Simulation summary

Crystal, Space group, System, Functional, Remark, Result, measured
Sc2InAlN4, #12, -, B1WC, -, theoretical minimum direct band gap 2.916 eV, -
BeZnSeTe, #156, at p = 1 GPa, DD-RSH-CAM, -, theoretical minimum direct band gap 2.663 eV, -
Cd2Pb2SnS5, #160, -, PBEsol+U, -, theoretical minimum direct band gap 0.555 eV, -
N2S3O2, #15, at p = 2 GPa, RS-DDH, -, theoretical minimum direct band gap 2.681 eV, -
TiSe2I2, #12, in the ZrSe2I2 lattice, DSH, -, theoretical minimum direct band gap 2.310 eV, -
GaAlSe2, Pnma, -, MS2, -, theoretical minimum direct band gap 1.857 eV, -
InGa4As2P3, #160, in the InAl4As2P3 lattice, DFT-HSE06, -, theoretical minimum direct band gap 1.504 eV, -
C40 CrSi2, P6222, +3% uniaxial strain along [11-20], DFT-HSE06, -, theoretical minimum direct band gap 1.534 eV; strain energy per atom 12.66 meV atom⁻¹; uniaxial tensile stress (negative in compression) 11.52 GPa, unstrained CrSi2 (P6222): smallest direct gap 0.67 eV (optical absorption)
orthorhombic zinc monoarsenide, -, -, BLYP+D3, -, theoretical minimum direct band gap 0.728 eV, -
CsCdYF6, P312, -, r2SCAN+D3(BJ)-ATM+SOC, -, theoretical minimum direct band gap 5.897 eV, -
SrGa2O4, C2, -, DD-RSH-CAM, -, theoretical minimum direct band gap 6.705 eV, -
Ga5Al3P5As3, #156, -, DFT-HSE06, -, theoretical minimum direct band gap 1.920 eV, -
SnGe3Si2N8, #166, -, DD-r2SCANH, -, theoretical minimum direct band gap 3.018 eV, -
YScIn2N4, #139, at p = 8 GPa, DFT-HSE06, -, theoretical minimum direct band gap 1.567 eV, -
InGaAl2Sb4, #111, -, DFT-r2SCAN, -, theoretical minimum direct band gap 0.814 eV, -
SnZn3Se2STe, #8, -, mTASK, -, theoretical minimum direct band gap 2.486 eV, -
SrAuO2, #12, -, DSH, -, theoretical minimum direct band gap 3.581 eV, -
rhombohedral perovskite potassium niobate, -, (11-20)-plane biaxial strain: +2%, QSGW, -, theoretical minimum direct band gap 5.914 eV, -
Ga5P2As2Sb, #160, at p = 3 GPa, DFT-HSE06, -, theoretical minimum direct band gap 0.673 eV, -
thortveitite-type indium disilicate, -, -1.6% uniaxial strain parallel to [010], r2SCANh, -, theoretical minimum direct band gap 4.624 eV, -
SiN2, #205, -, mTASK, -, theoretical minimum direct band gap 7.249 eV, -
CuAlGaS3Br, Cm, +4.5% shear strain between [001] and [010], HISS, -, theoretical minimum direct band gap 3.036 eV, -
Pb2SnSTe2, #156, -, WC, -, theoretical minimum direct band gap 0.396 eV, -
MgCd2S3, #119, +1.5% uniaxial strain parallel to [001], DD-r2SCANH, -, theoretical minimum direct band gap 3.272 eV, -
Cu2ZnSnS2Te2, Fmm2, -, mBJ, doubtful: the gap is so narrow that the bands may be crossed or inverted, theoretical minimum direct band gap 0.066 eV, -
Ta2O5 (tantalum pentoxide), #65, +3.6% [100]/[010] shear strain, revPBE0, -, theoretical minimum direct band gap 5.130 eV, "unstrained Ta2O5 (Amm2): band gap 4.0 eV (powder, diffuse reflectance)"
In2Al3N5, R3m, at 20 GPa, MGGAC, -, theoretical minimum direct band gap 1.721 eV, -
InAl4Sb4As, #160, -, DFT-HSE06, -, theoretical minimum direct band gap 0.489 eV; m_h* (harmonic average over directions) 0.198 m_e, -
Zn2GeSiAs4, #121, -, DFT-HSE06, -, theoretical minimum direct band gap 0.514 eV; m_h* (harmonic average over directions) 0.127 m_e, -
K2NiF4-type Ba2ZrO4, -, -, PBE0, -, theoretical minimum direct band gap 5.538 eV, -
In2S3, R-3c, +4.5% shear strain between [0001] and [1-100], r2SCAN+rVV10, -, theoretical minimum direct band gap 1.329 eV, "unstrained In2S3 (β, tetragonal, spinel type, I41/amd): smallest direct gap 2.03 eV"
Sn2TiS3Se3, #156, at p = 2 GPa, DFT-HSE06, -, theoretical minimum direct band gap 1.057 eV, -